Task: estimate the DFT (PBEsol) result for CsLiZnF6 [P312] (on the lattice of CsLiHgF6).
Answer: density of states within about 0.2 eV of the Fermi energy 1.492 states/eV per atom

Q: What does PET-OMat-S (machine-learned potential) give for Cs6OTe2 [P-3m1]?
A: The modulus of rigidity (Hill average) is 5.27 GPa, the E_Hill is 13.74 GPa, the stiffness matrix element C11 is 22.03 GPa, the stiffness matrix element C12 is 7.40 GPa, the stiffness matrix element C13 is 7.48 GPa and the stiffness matrix element C33 is 16.68 GPa.

Q: What does DFT (r2SCAN) give for InGa3P2Sb2 [P3m1] (remark: without LO-TO splitting)?
A: The highest Γ-point phonon frequency is 350 1/cm.

Q: What does DFT (r2SCAN) give for HfZrCu2 [P4mm]?
A: The lowest zone-centre optic mode frequency (negative when imaginary) is 124.7 1/cm.

Task: estimate the SCAN+rVV10 result for Mo3C [Immm].
Answer: calculated band gap Eg 0.00 eV

Q: What does SCAN give for LaTi2Si4 [I4/mmm] (on the lattice of LaTi2Ga4)?
A: The density of states within about 0.2 eV of the Fermi energy is 0.451 states/eV per atom.

Task: estimate the DFT-LDA result for Zr6PdSb [Pm-3] (remark: doubtful: it includes the strain energy of another functional's geometry).
Answer: enthalpy of formation -0.42 eV/atom

Task: estimate the hybrid DFT (HSE06) result for Ga2PSb [I-42d].
Answer: mean atomic volume 24.2 A^3/atom

Task: estimate the hybrid DFT (HSE06) result for MgCdZn3S5 [R3m].
Answer: calculated band gap Eg 2.90 eV

Q: What does DFT (r2SCAN) give for InAsO4 [C2221]?
A: The static k value is 7.2.

Task: estimate the hybrid DFT (HSE06) result for Ta2GeC [R3m] (remark: without LO-TO splitting).
Answer: highest Γ-point phonon frequency 647 1/cm

Task: estimate the DFT (r2SCAN) result for IrAgCu2 [Pmm2].
Answer: enthalpy of formation 0.27 eV/atom

Task: estimate the DFT (PBEsol) result for SrNi2Zn3 [P6/mmm].
Answer: density of states within about 0.2 eV of the Fermi energy 0.530 states/eV per atom, modulus of rigidity (Hill average) 43.17 GPa, E_Hill 111.9 GPa, stiffness matrix element C11 132.0 GPa, stiffness matrix element C12 49.17 GPa and stiffness matrix element C13 78.78 GPa

Task: estimate the vdW-DF-C09 result for B1 AlN.
Answer: mean atomic volume 8.5 A^3/atom
Measurements on AlN (P63mc) find a volume of 10.43 Å³/atom (diffraction).

Task: estimate the r²SCAN+D3(BJ) result for CsTaOBrF3 [P1].
Answer: lowest zone-centre optic mode frequency (negative when imaginary) 61.39 1/cm, ⟨ε∞⟩ 2.643 and static refractive index n(0) averaged over directions 1.626

Task: estimate the TPSS result for TaW2Mo3 [P4/mmm].
Answer: mean atomic volume 16.1 A^3/atom

Q: What does DFT (PBEsol) give for La2Ru3Fe [R-3m]?
A: The bulk modulus K is 145 GPa.

Task: estimate the DFT (r2SCAN) result for ZnO [F-43m] (-2.4% uniaxial strain along [001]) (remark: without LO-TO splitting).
Answer: highest Γ-point phonon frequency 398 1/cm
In experiments on unstrained ZnO (P63mc), the highest zone-centre phonon is 551.7 cm⁻¹ (single crystal, 10 K, inelastic neutron scattering).

Q: What does LDA+U give for NiSnF6 [R-3] (at 10 GPa)?
A: The largest single-site spin moment (m_max) is 1.827 μB.

Q: What does WC give for SnGe [P-3m1]?
A: The density of states within about 0.2 eV of the Fermi energy is 0.240 states/eV per atom and the Fermi velocity averaged over the Fermi surface is 4.484 10⁵ m/s.

Task: estimate the WC result for CaGa2O4 [Fd-3m].
Answer: conduction-band effective mass 0.30 m₀

Task: estimate the HISS result for Cu2ZnSnS4 [I-4] (+1.2% biaxial strain in the (001) plane).
Answer: calculated band gap Eg 2.05 eV

Q: What does PET-OMAD-S (machine-learned potential) give for La2Zn2PSbO2 [P4mm] (+1.5% uniaxial strain along [100])?
A: The mean atomic volume is 19.1 A^3/atom.

Task: estimate the DFT (PBEsol) result for Cd3MgS3Te [R3m].
Answer: ΘD (elastic) 209.7 K

Q: What does DFT-LDA give for GaScAl3N5 [P1]?
A: The calculated band gap Eg is 3.25 eV.

Q: What does BEEF-vdW give for Ba2RuRhPb2 [P-4m2]?
A: The bulk modulus K is 32 GPa.

Q: What does hybrid DFT (HSE06) give for MgGa2GeN4 [I-42m] (-0.5% uniaxial strain along [001]) (remark: without LO-TO splitting)?
A: The highest Γ-point phonon frequency is 746 1/cm.

Task: estimate the DFT-LDA result for Fe4Al3 [I4/mmm] (+4.5% uniaxial strain along [001], other dimensions held).
Answer: density of states within about 0.2 eV of the Fermi energy 0.728 states/eV per atom, spin polarization near EF -17.71 % and largest single-site spin moment (m_max) 2.116 μB

Q: What does B1WC give for PtSeO4 [I-4] (on the lattice of PtSO4)?
A: The calculated direct band gap is 3.042 eV.

Q: What does DFT (r2SCAN) give for Al2GeSe [I-42d]?
A: The a is 5.723 Å, the cell length c is 11.58 Å, the ρ_calc is 3.600 g/cm3, the average distance from each atom to its closest neighbor is 2.459 Å, the shortest Se nearest-neighbour distance is 2.550 Å and the d_max from Se to its first coordination shell is 2.550 Å.

Task: estimate the DFT-LDA result for KTaO3 [Pm-3m] (+1.5% uniaxial strain along [110], other dimensions held).
Answer: strain-induced change in total energy 3.481 meV atom⁻¹ and axial stress under uniaxial loading (tensile positive) 5.932 GPa

Task: estimate the r²SCAN+rVV10 result for Zr2CoNi [P2_1/m] (-0.5% biaxial strain in the (001) plane).
Answer: calculated band gap Eg 0.00 eV